First-principles data

DFT (r2SCAN) predicts that B2 GaNi has an atomic volume of 11.9 A^3/atom. As measured, GaNi (Pm-3m) has a volume of 12.02 Å³/atom (diffraction).